DFT results

* Si₄Ge₃C (space group P-43m, cubic): r²SCAN volume 18.0 A^3/atom
* Ti3HfCN3 (space group P4/mmm), neutral Hf vacancy, 32-atom cell: GGA-PBEsol near-Fermi-level density of states (DOS, window half-width ≈ 0.4 eV) 0.331 states/eV per atom
* CoPt₂Ni₂(010) (space group Imm2, orthorhombic), 3.6 Å slab: GGA-PBEsol near-Fermi-level density of states (DOS, window half-width ≈ 0.2 eV) 1.547 states/eV per atom, spin polarization around the Fermi energy -69.98 %, maximum site-projected spin moment 2.105 Bohr magnetons
* Al3NP2 (space group C222), Si substituting for N, 1 in 4: GGA-PBE (remark: doubtful: it includes the strain energy of another functional's geometry) substitutional energy 2.88 eV
* AgInSn (space group P3m1, trigonal): PET-OMAD-S (machine-learned potential) modulus of rigidity (Hill average) 11.45 GPa, polycrystalline Young's modulus (Hill) 32.24 GPa, elastic stiffness constant C11 67.06 GPa, elastic stiffness constant C12 46.14 GPa, elastic stiffness constant C13 56.40 GPa, elastic stiffness constant C33 92.09 GPa
* ScGaO₃ (space group R-3, rhombohedral): MACE-MPA-0 (machine-learned potential) E_form -2.73 eV atom⁻¹
* NbSi2 (space group P3212), neutral O interstitial, 27-atom cell: GGA-PBE near-Fermi-level density of states (DOS, window half-width ≈ 0.4 eV) 0.290 states/eV per atom
* carbon (space group R-3m, rhombohedral), sheet, 1L: LAK (remark: doubtful) electron work function 4.21 eV; vs observed: C (P63/mmc): work function 4.8 eV (film, 7 layers, Kelvin probe force microscopy in ultra-high vacuum)
* CdZnO₂ (space group P3m1, trigonal), Cd_Zn× (site 3 of 3), periodic cell with 36 atoms: GGA-PBEsol mean outward NN displacement Δr around the defect 0.178 Å, maximum host-atom displacement 0.188 Å
* CuPt-ordered InGaSb₂ (space group R3m, rhombohedral), v_Ga×, pure-element reservoirs, 28-atom supercell: SevenNet-0 (machine-learned potential) defect formation enthalpy ΔHf 1.16 eV
* MgCd₃I₈, sheet: revTPSS (remark: doubtful: it includes the strain energy of another functional's geometry) E_form -0.82 eV atom⁻¹
* YGe₃ (space group C2/c, monoclinic), Hf_Y, site fraction 1/8: GGA-PBEsol substitutional energy 0.71 eV
* Co₃Ge₂(11-20) (space group P-6m2, hexagonal), 7.9 Å slab: r²SCAN near-Fermi-level density of states (DOS, window half-width ≈ 0.2 eV) 0.721 states/eV per atom, spin polarization around the Fermi energy -33.79 %, maximum site-projected spin moment 1.710 Bohr magnetons
* SnSb2Te4 (space group R-3m), sheet, 1 layer: HSEsol valence band maximum below the vacuum level 5.12 eV
* TaNbAl₆ (space group C2/m, monoclinic): GGA-PBEsol near-Fermi-level density of states (DOS, window half-width ≈ 0.4 eV) 0.171 states/eV per atom
* scheelite-type lead molybdenum oxide, W_Mo, site fraction 1/4: HSEsol calculated largest gap near EF 3.781 eV, calculated HOMO-LUMO gap 3.781 eV
* LiCo3O6 (space group C2/m): WC maximum site-projected spin moment 0.539 Bohr magnetons
* Pb₂SSe (space group Pmmn, orthorhombic), N_Se, site fraction 1/8: GGA-PBEsol (remark: doubtful: it includes the strain energy of another functional's geometry) substitutional energy 3.08 eV
* Al₆P₅As (space group P-4m2, tetragonal): GGA-PBEsol a-axis lattice constant 3.892 Å, cell length c 16.50 Å
* PtNi₂ (space group Immm, orthorhombic), Pt_Ni×, supercell of 27 atoms, under platinum-rich conditions: GGA-PBEsol defect formation enthalpy ΔHf 0.10 eV
* GeSi₅N₈ (space group I-4, tetragonal), Al_Si (site 2 of 2), site fraction 1/20: GGA-PBE substitutional energy 0.75 eV
* trigonal lithium metaniobate, Liᵢ×, pure-element reservoirs, 40-atom supercell: GGA-PBE defect formation enthalpy ΔHf -0.49 eV
* chromium oxide bromide, sheet: HSEsol maximum site-projected spin moment 2.465 Bohr magnetons
* Ge₃Si₃N₈ (space group C2, monoclinic): PET-MAD-S 1.6 (machine-learned potential) volume 10.3 A^3/atom
* titanium(III) nitride(110), 6.0 Å slab: MEAM (force field) surface energy σ 2.62 J m⁻²
* copper(001), 14.3 Å slab: GGA-PBEsol surface energy σ 1.76 J m⁻²; vs observed: Cu (fcc, Fm-3m): mean surface energy 1.7 J/m²
* PbGeCTe (space group P3m1), sheet, 1 layer: DFT-LDA (remark: doubtful) electron work function 3.58 eV
* B8 magnesium telluride(10-10), 14.5 Å slab: r²SCAN electron affinity (EA) 4.20 eV
* stishovite (silicon(IV) oxide), N_O, site fraction 1/16: r²SCAN substitutional energy 4.64 eV
* gallium monoselenide, v_Ga× in a sheet, periodic cell with 36 atoms: DFT-LDA (remark: doubtful) cell spin magnetic moment 0.000 Bohr magnetons, maximum site-projected spin moment 0.000 Bohr magnetons
* dhcp Co (space group P63/mmc), (10-10) surface, 8.6 Å film: DFT-LDA magnetization M 1.65 μB per atom
* Au₂In₃Sn (space group R3m, rhombohedral), Inᵢ×, pure-element reservoirs, 24-atom supercell: GGA-PBEsol defect formation enthalpy ΔHf 1.62 eV